{"formula": "BiGaO3", "sg": "C2/m", "case": "(001) surface, 6.9 Å film", "xc": "HSE06@PBE", "conduction band minimum below the vacuum level [eV]": 2.83}
{"formula": "AlInN2", "sg": "P4/mmm", "case": "(110) surface, 4.4 Å film", "xc": "revTPSS", "conduction band minimum below the vacuum level [eV]": 3.50}
{"formula": "Cd5SSe2Te2", "sg": "R3m", "case": "(11-20) surface, 6.7 Å film", "xc": "PBE+D3", "conduction band minimum below the vacuum level [eV]": 3.87}
{"formula": "ZrTiO4", "sg": "P21", "case": "(001) surface, 15.4 Å film", "xc": "RPBE", "conduction band minimum below the vacuum level [eV]": 1.30}
{"formula": "1T-platinum diselenide", "case": "sheet, 1 layer", "xc": "r2SCAN+SOC", "conduction band minimum below the vacuum level [eV]": 4.36}
{"formula": "ZrNCl", "sg": "R-3m", "case": "sheet, 1 layer", "xc": "r2SCAN+D3(BJ)", "conduction band minimum below the vacuum level [eV]": 4.71}
{"formula": "BN (boron nitride)", "sg": "P6̄m2, #187", "case": "sheet, 2 layers", "xc": "DFT-LDA", "remark": "doubtful", "conduction band minimum below the vacuum level [eV]": 1.92, "expt.": "BN (cubic, F-43m): electron affinity -0.3 eV"}
{"formula": "alpha-tin(111)", "sg": "Fd3̄m, #227", "case": "3.8 Å film, hydrogen-capped", "xc": "GGA-PBEsol", "conduction band minimum below the vacuum level [eV]": 4.24}
{"formula": "HfSnO4", "sg": "P21/m", "case": "(010) surface, 6.9 Å film", "xc": "GGA-PBEsol", "conduction band minimum below the vacuum level [eV]": 4.06}
{"formula": "BaH₂ (barium hydride)", "sg": "Pnma, #62", "case": "(001) surface plane, 7.8 Å film", "xc": "r²SCAN", "conduction band minimum below the vacuum level [eV]": 0.77}
{"formula": "phenacite-type germanium nitride(0001)", "case": "7.8 Å film", "xc": "GGA-PBE", "conduction band minimum below the vacuum level [eV]": 5.31}
{"formula": "wurtzite cadmium telluride(112̄0)", "sg": "P6₃mc, #186", "case": "11.6 Å film", "xc": "GGA-PBE", "conduction band minimum below the vacuum level [eV]": 3.97, "expt.": "CdTe (F-43m): electron affinity 4.28 eV"}
{"formula": "ordered Mg₀.₅Zn₀.₅O(101̄0)", "sg": "R3̄m, #166", "case": "5.3 Å film", "xc": "PBE+D3", "conduction band minimum below the vacuum level [eV]": 3.78}
{"formula": "wurtzite ZnS", "sg": "P63mc", "case": "(10-10) surface, 6.6 Å film", "xc": "DFT-LDA", "conduction band minimum below the vacuum level [eV]": 3.98, "expt.": "ZnS (phase not stated): electron affinity 3.9 eV (300 K)"}
{"formula": "GaS", "case": "neutral S vacancy in a sheet, 36-atom cell", "xc": "GGA-PBEsol", "conduction band minimum below the vacuum level [eV]": 4.76}
{"formula": "vacancy-ordered double perovskite cesium hafnium chloride(111)", "case": "11.9 Å film", "xc": "GGA-PBE", "conduction band minimum below the vacuum level [eV]": 2.53}